{"compound": "Sn₂CdZnO₆", "space_group": "#146", "method": "r²SCANh", "computed electronic band gap [eV]": 2.53}
{"compound": "Sn₂PbMgS₃Se", "space_group": "#6", "method": "MN15", "remark": "doubtful", "computed electronic band gap [eV]": 1.49}
{"compound": "RbBiS2", "space_group": "R3m", "method": "DD-r²SCANH", "computed electronic band gap [eV]": 2.27, "experiment": "RbBiS2 (R-3m): band gap 1.36 eV (300 K, thermal gap)"}
{"compound": "Al₂CuSe₃I", "space_group": "#8", "method": "hybrid DFT (HSE06)", "computed electronic band gap [eV]": 2.36}
{"compound": "MgAuCsTe₂", "space_group": "#67", "system": "biaxial ε_∥ = +3%, (010) plane", "method": "hybrid DFT (HSE06)", "computed electronic band gap [eV]": 2.77}
{"compound": "ZnHg₂MgCd₂S₆", "space_group": "#8", "method": "hybrid DFT (HSE06)", "computed electronic band gap [eV]": 1.84}
{"compound": "CdMgSrN₂", "space_group": "#107", "method": "hybrid DFT (HSE06)", "computed electronic band gap [eV]": 0.73}
{"compound": "GeBi₂Te₄", "space_group": "#166", "method": "optPBE-vdW", "computed electronic band gap [eV]": 0.69, "experiment": "band gap 0.18 eV"}
{"compound": "Zr2TiZn", "space_group": "P42/mmc", "system": "on the lattice of Zr2TiAu", "method": "hybrid DFT (HSE06)", "computed electronic band gap [eV]": 0.00}
{"compound": "PbZrCaSrO₆", "space_group": "#146", "system": "-1.6% [1-100] uniaxial strain", "method": "evGW0@PBEsol", "computed electronic band gap [eV]": 3.88}
{"compound": "alpha-zinc pyrovanadate", "system": "-1% [001] uniaxial strain", "method": "r²SCAN+rVV10", "computed electronic band gap [eV]": 2.70}
{"compound": "InGaSc₃N₅", "space_group": "#44", "method": "hybrid DFT (HSE06)", "computed electronic band gap [eV]": 2.14}
{"compound": "CuNi", "space_group": "#166", "method": "DFT (LDA)", "computed electronic band gap [eV]": 0.00}
{"compound": "CaPbF6", "space_group": "Fm-3m", "system": "at 6 GPa", "method": "DFT (r2SCAN)", "computed electronic band gap [eV]": 5.04}
{"compound": "CaAg4P2", "space_group": "Cmmm", "system": "+0.8% biaxial strain in the (001) plane", "method": "DFT (LDA)", "computed electronic band gap [eV]": 0.00}
{"compound": "Ta3Ru", "space_group": "P4/mmm", "method": "HISS", "computed electronic band gap [eV]": 0.00}
{"compound": "Zn₃CdSe₂Te₂", "space_group": "#6", "system": "biaxial ε_∥ = -1.2%, (010) plane", "method": "hybrid DFT (HSE06)", "computed electronic band gap [eV]": 1.54}
{"compound": "AlGaInSb₃", "space_group": "#8", "method": "DFT (r2SCAN)", "computed electronic band gap [eV]": 0.67}
{"compound": "AlGaAsSb", "space_group": "#156", "system": "pressure: 6 GPa", "method": "DFT (r2SCAN)", "computed electronic band gap [eV]": 0.80}
{"compound": "IrY₂Si", "space_group": "#38", "system": "+1% [001] uniaxial strain", "method": "AM05", "computed electronic band gap [eV]": 0.00}
{"compound": "AlCu₄Mo", "space_group": "#65", "method": "optB88-vdW", "computed electronic band gap [eV]": 0.00}
{"compound": "TaS", "space_group": "I41md", "method": "HSE03", "computed electronic band gap [eV]": 0.00}
{"compound": "Pb₄GeS₄Se", "space_group": "#160", "method": "DD-RSH-CAM+SOC", "computed electronic band gap [eV]": 0.44}
{"compound": "InKO₂", "space_group": "#194", "system": "with the lattice vectors of KRhO₂", "method": "MN15", "computed electronic band gap [eV]": 6.22}
{"compound": "rubidium hexabromotitanate(IV)", "space_group": "#87", "system": "with the lattice vectors of Rb₂ZrBr₆", "method": "GW (G0W0@HSE06)", "computed electronic band gap [eV]": 4.06}
{"compound": "Zr₃C₂N", "space_group": "#139", "method": "optB88-vdW", "computed electronic band gap [eV]": 0.00}
{"compound": "ScSnIO6", "space_group": "P312", "system": "+2.4% biaxial strain in the (0001) plane, other dimensions held", "method": "hybrid DFT (HSE06)", "computed electronic band gap [eV]": 2.39}
{"compound": "tin dioxide", "space_group": "#87", "method": "SOGGA", "computed electronic band gap [eV]": 1.92, "experiment": "SnO2 (P42/mnm): band gap 3.6 eV (300 K, optical)"}
{"compound": "ZrHfPb₂O₆", "space_group": "#1", "method": "hybrid DFT (HSE06)", "computed electronic band gap [eV]": 3.72}
{"compound": "CoFeSc₃Mg", "space_group": "#139", "method": "r²SCAN+rVV10", "computed electronic band gap [eV]": 0.00}
{"compound": "Al₂GaN₃", "space_group": "#44", "system": "with the lattice vectors of ScAl₂N₃", "method": "HSEsol", "computed electronic band gap [eV]": 3.96, "experiment": "Al2GaN3 (alloy, P63mc): band gap 4.87 eV (film, optical transmittance and reflectance)"}
{"compound": "wurtzite indium phosphide", "space_group": "#186", "system": "(11-20) biaxial strain, ε_∥ = -2.4%, ε_⊥ = 0", "method": "LMBJ", "computed electronic band gap [eV]": 1.83, "experiment": "InP (P63mc): band gap 1.42 eV (nanostructure, 300 K, photoluminescence)"}